We ran PET-MAD-S 1.6 (machine-learned potential) on IrCoGe (P6<sub>3</sub>/mmc) and found that its mean atomic volume is 12.7 Å³ per atom.

We ran DFT (PBEsol) on PdPt<sub>2</sub>Co<sub>3</sub>O<sub>6</sub> (C2/m) (at 4 GPa) and found that its mean atomic volume is 9.9 Å³ per atom.

When LiAgO (I4/mmm) is calculated with DFT (PBE), the mean atomic volume is 13.7 Å³ per atom.

When KBaSnBiO6 (F-43m) (at 12 GPa) is calculated with PET-OMAD-S+D3(BJ) (machine-learned potential), the mean atomic volume is 13.0 Å³ per atom.

When RuCo<sub>3</sub>GeSi<sub>3</sub> (R3) (-0.75% biaxial strain in the (0001) plane) is calculated with PET-OMat-S (machine-learned potential), the mean atomic volume is 11.8 Å³ per atom.

When simple cubic Si (+1% biaxial strain in the (111) plane) is calculated with DFT-LDA, the mean atomic volume is 15.8 Å³ per atom. Measurements on unstrained Si (Fd-3m) find a volume of 20.02 Å³/atom (diffraction).

We ran DFT (PBEsol) on ScBi<sub>2</sub>FeO<sub>6</sub> (R3) (+1.5% biaxial strain in the (0001) plane) (remark: not the ground state) and found that its mean atomic volume is 13.2 Å³ per atom.

We ran MACE-MPA-0+D3(BJ) (machine-learned potential) on Sn4S7Se (R3m) (+3.6% biaxial strain in the (0001) plane) and found that its mean atomic volume is 24.4 Å³ per atom.

We ran SevenNet-l3i5 (machine-learned potential) on LaAlO3 (I4/mcm) and found that its mean atomic volume is 11.1 Å³ per atom. When LaAlO3 (Pm-3m) is measured, the volume is 11.08 Å³/atom (diffraction).

We ran Stillinger-Weber (force field) on CdS (P3m1) (-1.5% biaxial strain in the (0001) plane) and found that its mean atomic volume is 24.3 Å³ per atom. Measurements on unstrained CdS (F-43m) find a volume of 24.81 Å³/atom (diffraction).

When Ba<sub>3</sub>P (P6<sub>3</sub>/mcm) (at 2 GPa) is calculated with DFT (PBEsol), the mean atomic volume is 42.9 Å³ per atom.

When B2 NiAl (Pm-3m) (+1% uniaxial strain along [110]) is calculated with EAM (force field), the mean atomic volume is 11.4 Å³ per atom. As measured, unstrained NiAl (Pm-3m) has a volume of 11.96 Å³/atom (diffraction).

We ran MACE-MPA-0 (machine-learned potential) on PdIn (Pm-3m) and found that its mean atomic volume is 17.8 Å³ per atom.

We ran PET-OMAD-S (machine-learned potential) on SiGeO4 (I-4m2) and found that its mean atomic volume is 9.5 Å³ per atom.

We ran PBE+U on KScV<sub>2</sub>F<sub>10</sub> (Pmma) and found that its mean atomic volume is 13.7 Å³ per atom.

We ran r²SCAN+D3(BJ) on nantokite (CuCl) and found that its mean atomic volume is 19.0 Å³ per atom. As measured, it has a volume of 19.90 Å³/atom (diffraction).

When InGa3Sb4 (R3m) is calculated with PET-OMAD-S (machine-learned potential), the mean atomic volume is 30.0 Å³ per atom.

When InSe (P6<sub>3</sub>/mmc) is calculated with PET-OMat-S (machine-learned potential), the mean atomic volume is 26.6 Å³ per atom.

We ran PET-OMat-S (machine-learned potential) on MnFePdNi<sub>5</sub> (P4/mmm) and found that its mean atomic volume is 11.8 Å³ per atom.

When 2H-CuInO<sub>2</sub> (P6<sub>3</sub>/mmc) (-0.8% biaxial strain in the (11-20) plane) is calculated with DFT (PBEsol), the mean atomic volume is 13.6 Å³ per atom. Measurements on unstrained CuInO2 (R-3m) find a volume of 13.60 Å³/atom (diffraction).

We ran DFT (PBEsol) on GaSc3O6 (R3) (+1% biaxial strain in the (0001) plane) and found that its mean atomic volume is 11.2 Å³ per atom.

When Hf<sub>2</sub>TaC<sub>3</sub> (Immm) is calculated with DFT (PBEsol), the mean atomic volume is 11.7 Å³ per atom.

When CoNi<sub>2</sub>Si<sub>6</sub> (I4/mmm) is calculated with SevenNet-l3i5 (machine-learned potential), the mean atomic volume is 13.1 Å³ per atom.

We ran GFN1-xTB (tight binding) on cubic GaN (+1.2% biaxial strain in the (001) plane) and found that its mean atomic volume is 13.1 Å³ per atom. In experiments on unstrained GaN (P63mc), the volume is 11.52 Å³/atom (diffraction).